Simulation summary

Ga2SeS (C2/m), sheet, N = 2 layers
functional: HSE06@PBE
calculated smallest direct gap: 2.559 eV

beta-CuGaO2(100) slab, thickness t = 10.7 Å
functional: BLYP
calculated smallest direct gap: 0.404 eV
experiment: bulk CuGaO2 (Pna21): band gap = 1.47 eV (powder, diffuse reflectance absorption edge)

Pb5S3Te2 (R-3m)
functional: LDA
calculated smallest direct gap: 0.354 eV

Ga3AlP2As2(11-20) slab (R3m), thickness t = 3.9 Å
functional: r2SCAN
calculated smallest direct gap: 2.272 eV